Calculations on a substitutional bismuth impurity at the magnesium site in cubic perovskite potassium trifluoromagnesate (25% Bi doping) with r2SCAN yield a cell spin magnetic moment of 1 μB and a highest spin moment of any atom of 0.537 μB.

Calculations on Ni2Fe (I4/mmm) with PBE (remark: without LO-TO splitting) yield an ω_max(Γ) of 279 cm-1.

Calculations on the (110) surface of B2 NiAl (Pm-3m) (12.2 Å film) with PBEsol yield a work function of 4.8 eV. When the (110) surface of NiAl (Pm-3m) is measured, the work function is 4.8 eV (single crystal, (110) face).

Calculations on ordered Hf0.75Ti1.25N (Amm2) with PBE yield a density of states N(E) averaged over approximately EF ± 0.4 eV of 0.485 states/eV per atom.